DFT results

dyscrasite (Ag3Sb) in Pmm2, No. 25 (-0.8% uniaxial strain along [100]) was studied in r2SCAN, where its cell length a equals 3.164 angstrom, its b lattice parameter equals 4.727 angstrom, its cell parameter along the c axis equals 5.255 angstrom, its density equals 9.411 g/cm3, its mean nearest-neighbor separation equals 2.924 angstrom and its shortest bond length from Sb to its first coordination sphere equals 2.965 angstrom. Measurements on Ag3Sb (Pmm2) find a = 2.979, b = 4.813, c = 5.215 Å (diffraction, on the paper's own axes). Measurements on unstrained Ag3Sb (dyscrasite, Pmm2) find a density of 9.74 g/cm³.
MoSSe in P63mc, No. 186 (+0.8% biaxial strain in the (0001) plane) was studied in PBE+D3(BJ), where its out-of-plane strain normal to (0001) equals -0.287 %.
WGeC2 in P3m1, No. 156 was studied in r2SCAN+rVV10, where its near-Fermi-level density of states (DOS, window half-width ≈ 0.4 eV) equals 0.320 states/eV per atom.
fcc Ir in Fm-3m was studied in PBEsol, where its near-Fermi-level density of states (DOS, window half-width ≈ 0.2 eV) equals 0.889 states/eV per atom, its mean magnitude of the group velocity on the Fermi surface equals 8.091 10⁵ m/s, its modulus of rigidity (Hill average) equals 244.0 GPa, its E_Hill equals 605.2 GPa, its second-order elastic constant C11 equals 645.1 GPa and its second-order elastic constant C12 equals 259.2 GPa. Measurements on it find a shear modulus of 209 GPa (fcc), a Young's modulus of 524 GPa (fcc), a C11 of 600 GPa (single crystal, 294 K) and a C12 of 242 GPa (fcc, 298 K).
Within PBEsol, rock-salt LaTe in Fm-3m is found to have a near-Fermi-level density of states (DOS, window half-width ≈ 0.2 eV) of 0.683 states/eV per atom, a mean magnitude of the group velocity on the Fermi surface of 6.760 10⁵ m/s, an isotropically averaged Drude plasma energy of 5.056 eV and a bulk resistivity × MFP, directional mean of 13.63 10⁻¹⁶ Ω m².
Within r2SCAN, Li6CSe in P-6m2, No. 187 is found to have a near-Fermi-level density of states (DOS, window half-width ≈ 0.2 eV) of 0.088 states/eV per atom.
Within revPBE, RuPtAgAl in F-43m, No. 216 is found to have a near-Fermi-level density of states (DOS, window half-width ≈ 0.2 eV) of 0.953 states/eV per atom and a mean magnitude of the group velocity on the Fermi surface of 3.276 10⁵ m/s.
WGeSiO6 in P2 (-1% biaxial strain in the (001) plane) was studied in PBE, where its V/N equals 16.3 A^3/atom.
Within PW91, VMoZn6 in P4/mmm (+2.4% biaxial strain in the (100) plane, other dimensions held) is found to have a near-Fermi-level density of states (DOS, window half-width ≈ 0.2 eV) of 0.333 states/eV per atom.
HfPd2 in I4/mmm was studied in r2SCAN, where its near-Fermi-level density of states (DOS, window half-width ≈ 0.2 eV) equals 0.563 states/eV per atom and its mean magnitude of the group velocity on the Fermi surface equals 4.388 10⁵ m/s.
Within r2SCAN+rVV10, Mg4Ga2O7 in P63/mmc, No. 194 (at 8 GPa) is found to have an electron effective mass of 0.33 m₀.
Within PBE, Pb2SnTiO6 in P4/mmm is found to have an E_form of -1.82 eV/atom.
Li2TaNbO6 in P4/m, No. 83 was studied in PBE, where its frequency of the lowest Γ-point optical mode (negative values denote imaginary frequencies) equals -218.4 cm⁻¹, its ε∞ (isotropic average) equals 5.872, its long-wavelength refractive index n∞ averaged over polarisation directions equals 2.423 and its optical birefringence (extraordinary minus ordinary) equals -0.003.
Y2ScNbO7 in Cm, No. 8 (-2.4% biaxial strain in the (010) plane) was studied in PET-OMAD-S (machine-learned potential), where its ΔE vs. the undeformed cell equals 9.285 meV per atom and its half-trace of the in-plane stress tensor (compression negative) equals -4.019 GPa.
GeBi2Sb2Te7 in P-3m1 was studied in rVV10 (remark: doubtful: the gap is so narrow that the bands may be inverted), where its harmonic average of the effective mass of holes over crystal directions equals 0.071 m₀.
cubic SrTiO3 in Pm-3m was studied in PBE, where its density equals 4.988 g/cm3, its mean nearest-neighbor separation equals 2.132 angstrom, its cell length a equals 3.938 angstrom and its minimum nearest-neighbour distance for Ti equals 1.969 angstrom. Measurements on SrTiO3 (Pm-3m) find a density of 5.13 g/cm³ (synthetic) and a = 3.907 Å (powder X-ray diffraction).
Within SevenNet-0+D3(BJ) (machine-learned potential), Cs4BiTaF12 in P-3m1, No. 164 is found to have a V/N of 22.5 A^3/atom.
gamma-GaSe (+1.2% biaxial strain in the (0001) plane) was studied in r2SCAN+D3(BJ) (remark: without LO-TO splitting), where its highest Γ-point phonon frequency equals 305 cm⁻¹. In experiments on unstrained GaSe (γ, R3m), the highest zone-centre phonon is 307.4 cm⁻¹ (single crystal, 298 K, A1 mode, Raman scattering).
CoRh in Cmcm, No. 63 was studied in PET-OMat-S (machine-learned potential) (remark: not the ground state), where its V/N equals 12.7 A^3/atom.
Within LDA, CrI2 in P21, No. 4 is found to have a net magnetic moment μ of 0.00 μB/atom.
Within HSE06, Ba3ZrHf2O9 in P4/mmm is found to have a theoretical band gap Eg of 4.87 eV.
Within PBEsol, PbVCO in P3m1, No. 156 (+0.75% shear strain between [1-100] and [0001]) is found to have a mean nearest-neighbor separation of 1.934 angstrom, a shortest bond length from O to its first coordination sphere of 1.642 angstrom and a longest center-to-vertex distance in the O coordination polyhedron of 1.642 angstrom.
Within PET-OMat-S (machine-learned potential), B2 NiAl in Pm-3m, No. 221 (-0.8% uniaxial strain along [001]) is found to have a V/N of 12.0 A^3/atom. As measured, unstrained NiAl (Pm-3m) has a volume of 11.96 Å³/atom (diffraction).
Within SevenNet-l3i5 (machine-learned potential), ordered Hf0.4Zr0.6O2 in I4/mmm, No. 139 (+2.25% biaxial strain in the (001) plane) is found to have a V/N of 11.6 A^3/atom.
PbSnSeTe in P4/mmm (-3% biaxial strain in the (001) plane) was studied in MACE-MPA-0 (machine-learned potential), where its V/N equals 30.2 A^3/atom.
rutile MoO2 was studied in TPSS, where its net magnetic moment μ equals 0.67 μB/atom.
Within PET-MAD-S 1.6 (machine-learned potential), W2GeSi in P-6m2 is found to have a frequency of the lowest Γ-point optical mode (negative values denote imaginary frequencies) of 154.6 cm⁻¹.
Within revPBE, TaVN2 in P4/mmm, No. 123 (at 2.5 GPa) is found to have a theoretical band gap Eg of 0.00 eV.
Within PBE, CrTiZrN3 in Imm2, No. 44 (+1% biaxial strain in the (001) plane) is found to have a near-Fermi-level density of states (DOS, window half-width ≈ 0.2 eV) of 0.359 states/eV per atom, a spin polarization around the Fermi energy of -19.75 %, a max. atomic spin moment ms of 2.158 μ_B, a ΔE vs. the undeformed cell of 2.872 meV per atom and a half-trace of the in-plane stress tensor (compression negative) of 4.583 GPa.
Y2RhZn in P4/mmm, No. 123 (-3% biaxial strain in the (001) plane) was studied in PBE, where its near-Fermi-level density of states (DOS, window half-width ≈ 0.2 eV) equals 0.695 states/eV per atom and its half-trace of the in-plane stress tensor (compression negative) equals -3.433 GPa.
Within PET-OMat-S (machine-learned potential), Co4HfTaSi4 in Cmmm, No. 65 is found to have an incompressibility of 194 GPa.
Within MACE-MPA-0 (machine-learned potential), CaF2-type CoSi2 (-1.5% uniaxial strain along [110]) is found to have a frequency of the lowest Γ-point optical mode (negative values denote imaginary frequencies) of 306.6 cm⁻¹.